Computed values

According to BLYP, dodecacalcium hepta-aluminate (space group I-4) has a formation energy of -3.29 eV per atom. In experiments on Ca12Al14O33 (I-43d), the formation enthalpy is -19430 kJ/mol (298 K).
At the DFT-LDA level, demicheleite-(Br) (bismuth thiobromide) shows a formation energy of -0.57 eV per atom. In experiments on it, the formation enthalpy is -168.2 kJ/mol (powder, 298 K, decomposition pressure measurements).
According to r²SCAN+rVV10, magnesite (magnesium carbonate) (space group R-3c) has a static dielectric constant of 6.4. In the lab, it shows a static permittivity of 8.1 (291 K, at 200 kHz).
At the DFT (r2SCAN) level, trizinc diarsenide (space group P42/nmc) shows a formation energy of -0.22 eV per atom. Measurements on it find a formation enthalpy of -136 kJ/mol, or -0.282 eV/atom.
According to r²SCAN+D3, farringtonite Mg3(PO4)2 (space group P21/c) has a formation energy of -2.88 eV per atom. In the lab, it shows a formation enthalpy of -3780 kJ/mol (powder, 298 K, tabulated thermochemical value).
According to HSEsol, calcium aluminum silicon nitride (space group Cc) has a lattice constant a of 9.806 Å, a lattice constant b of 5.619 Å, a lattice constant c of 5.006 Å and a cell angle β of 90.13 degrees.
According to PBE0, ZnSO4·7H2O (space group P212121) has an isotropic shear modulus of 11.9 GPa, an isotropic Young's modulus of 30.8 GPa, an isotropic Poisson's ratio of 0.295, an elastic constant C11 of 39.1 GPa, an elastic constant C12 of 19.6 GPa and an elastic constant C13 of 18.3 GPa.
At the r²SCAN-L level, Nb3Se5Cl7 (space group P21/m) shows a formation energy of -1.17 eV per atom.
According to r²SCAN+D3, half-Heusler hafnium nickel stannide has a lattice constant a of 6.050 Å. Measurements on it find a = 6.08 Å (half-Heusler, MgAgAs type).
At the LAK level, dilithium metasilicate (space group Cmc21) shows a calculated least direct gap of 6.48 eV.
At the vdW-DF3-opt2 level, cubic Laves phase yttrium dialuminide shows a formation energy of -0.56 eV per atom. Experimentally, it has a formation enthalpy of -151 kJ/mol (298 K).
At the revPBE+D3 level, BeAlSiO4(OH) (space group P21/c) shows an elastic constant C33 of 304 GPa, an elastic constant C44 of 102 GPa and an elastic constant C66 of 75.9 GPa.
According to PBEsol, at 300 K with vibrations, on the crystal relaxed again in that, diaspore (aluminium oxide hydroxide) has a volume of 7.4 Å³ per atom. When AlO(OH) (Pnma) is measured, the volume is 7.38 Å³/atom (diffraction).
At the HSE06+D3 level, 1T-TiTe2 (space group P-3m1) shows a volume of 24.5 Å³ per atom. When TiTe2 (P-3m1) is measured, the volume is 26.76 Å³/atom (diffraction).
According to DFT-LDA, zinc tantalate (space group P42/mnm) has a static dielectric constant of 36.8. Measurements on ZnTa2O6 (Pbcn) find a static permittivity of 38 (ceramic, at microwave frequency).
At the vdW-DF3-opt2 level, KOs2O6 (space group Fd-3m) shows a longitudinal speed of sound of 6.06 km/s, a transverse speed of sound of 3.51 km/s and a Debye temperature of 475 K. Experimentally, it has a Debye temperature of 280 K (β-pyrochlore).
At the B3LYP level, spinel cadmium iron oxide (remark: in its own antiferromagnetic order) shows a magnetic moment of 0.00 μB per atom.
At the BEEF-vdW level, rutile ZnF2 (space group P42/mnm) shows a formation energy of -2.41 eV per atom. Experimentally, it has a formation enthalpy of -764 kJ/mol, or -2.64 eV/atom (298 K, thermochemical tables).
At the HSE06+D3 level, CeCoIn5 (space group P4/mmm) shows a lattice constant a of 4.594 Å and a lattice constant c of 7.418 Å. Experiment gives CeCoIn5 (P4/mmm) a = 4.613, c = 7.551 Å (time-of-flight neutron powder diffraction).
According to revPBE, Os2Si3 (space group Pbcn) has a volume of 14.4 Å³ per atom. As measured, it has a volume of 13.74 Å³/atom (diffraction).
At the AM05 level, LaRu4P12 (space group Im-3) shows a magnetic moment of 0.00 μB per atom.
At the B3LYP level, (NH4)6Sb4(SO4)3F12 (space group P3) (remark: it relaxed far from the starting structure) shows a calculated band gap of 5.95 eV.
At the SCAN level, Hg3AsS4Br (space group P63mc) shows a lattice constant a of 7.466 Å and a lattice constant c of 9.574 Å. When Hg3AsS4Br (P63mc) is measured, a = 7.43, c = 9.364 Å (hexagonal).
At the r²SCAN0 level, strontium magnesium tetrafluoride (space group P21) shows a calculated least direct gap of 10.45 eV.